{"formula": "monoclinic InAgTeSe", "sg": "Cc, #9", "case": "N substitutional on Te, at the allowed chemical potentials that minimize its formation energy", "xc": "r2SCAN+rVV10 with HSE06 band edges", "formation energy with Fermi level at valence band top (charge 0) [eV]": 3.79, "formation energy with Fermi level at valence band top (charge -1) [eV]": 3.84}
{"formula": "wolframite-type ScNbO4", "sg": "P2/c", "case": "O vacancy, site 4g at 0.28 0.39 0.06", "xc": "DD-RSH-CAM", "remark": "further charges may be stable", "emission width at 300 K (hole capture at charge +1) [eV]": 0.71}
{"formula": "monoclinic SrSi7N10", "sg": "Pc, #7", "case": "H at an interstitial site, at the allowed chemical potentials that minimize its formation energy", "xc": "r2SCAN with HSE06 band edges", "formation energy with Fermi level in mid gap [eV]": 1.01}
{"formula": "C", "sg": "Fd-3m", "case": "interstitial Cl", "xc": "DFT-HSE06", "transition level above valence band (+1/0) [eV]": 2.02, "transition level below conduction band (+1/0) [eV]": 3.29, "transition level above valence band (0/-1) [eV]": 3.02, "transition level below conduction band (0/-1) [eV]": 2.28}
{"formula": "orthorhombic Al2SrSe4", "sg": "Cccm, #66", "case": "Fe substitutional on Al, at the allowed chemical potentials that minimize its formation energy", "xc": "r2SCAN+rVV10 with HSE06 band edges", "formation energy with Fermi level at valence band top (charge +2) [eV]": 0.39, "formation energy with Fermi level at valence band top (charge +1) [eV]": 0.06, "formation energy with Fermi level at valence band top (charge 0) [eV]": 0.33, "formation energy with Fermi level at valence band top (charge -1) [eV]": 2.38, "formation energy with Fermi level at valence band top (charge -2) [eV]": 6.03, "formation energy with Fermi level at valence band top (charge -3) [eV]": 11.04}
{"formula": "ferroelectric barium aluminate", "case": "Mg substitutional on Al, 2b site (1/3, 2/3, 0.8)", "xc": "r2SCAN with HSE06 band edges", "emission width at 300 K (electron capture at charge 0) [eV]": 0.74}
{"formula": "CuTaS3", "sg": "P21/m", "xc": "r2SCAN+rVV10", "volume [Å³/atom]": 20.1, "lab value": "CuTaS3 (Pnma): volume 19.80 Å³/atom (diffraction)"}
{"formula": "hexagonal NiMn3Nb2", "sg": "P6_3/mmc, #194", "case": "(10-11) surface plane, a half-occupied layer of Nb termination above 2 Mn and, on the other side, a half-occupied layer of Nb termination above NbMn", "xc": "DFT-r2SCAN", "mean surface energy [J/m²]": 2.37, "mean tensile surface stress averaged over directions [N/m]": 0.8}
{"formula": "monoclinic Ga2Ag2Te3Se", "sg": "C2, #5", "case": "F substitutional on Se", "xc": "r2SCAN+rVV10 with HSE06 band edges", "zero phonon line (electron capture at charge 0) [eV]": 0.85, "relaxation energy (electron capture at charge 0) [eV]": 0.85, "mean phonon energy (electron capture at charge 0) [meV]": 15, "lower bound on the Huang Rhys factor (electron capture at charge 0)": 58.1, "classical barrier to nonradiative capture (electron capture at charge 0) [eV]": 0.00}
{"formula": "triclinic C28H22N2O18Sm2", "sg": "P-1, #2", "case": "small hole polaron", "xc": "r2SCAN+rVV10", "trapping energy [eV]": 0.22, "level above valence band [eV]": 0.56, "distortion energy [eV]": 0.34}
{"formula": "Ba3SrSb2O9", "sg": "P-1", "xc": "r2SCAN with HSE06 band edges", "p type limit above valence band [eV]": 1.43}
{"formula": "diamond-cubic Ge", "sg": "Fd-3m", "case": "(110) surface, ending in Ge over Ge, from the bulk band edges", "xc": "DFT-HSE06", "electron affinity [eV]": 4.03, "lab value": "Ge (diamond, Fd-3m): electron affinity 4.13 eV (298 K)"}
{"formula": "hexagonal Ta6Sr3Si4O26", "sg": "P-62m, #189", "case": "Sm substitutional on Sr, at the allowed chemical potentials that minimize its formation energy", "xc": "r2SCAN with HSE06 band edges", "formation energy with Fermi level in mid gap [eV]": -0.70}
{"formula": "UCuGa", "sg": "P63/mmc", "case": "(10-10) surface, ending in CuGa over 2 U", "xc": "DFT-r2SCAN", "surface energy [J/m2]": 1.65}
{"formula": "zincblende beryllium selenide", "sg": "F-43m, #216", "case": "(211) surface plane, a half-occupied layer of BeSe termination above BeSe", "xc": "DFT-r2SCAN", "mean surface energy [J/m²]": 0.89, "filled surface states above valence top [eV]": 1.16, "empty surface states below conduction bottom [eV]": 0.53, "mean tensile surface stress averaged over directions [N/m]": 0.0}
{"formula": "ZB gallium arsenide", "case": "(110) surface plane, GaAs termination above GaAs, from the bulk band edges", "xc": "DFT-HSE06", "ionization energy [eV]": 5.29, "lab value": "ionisation energy 5.5 eV (zinc blende, single crystal, (110) face, cleaved in UHV)"}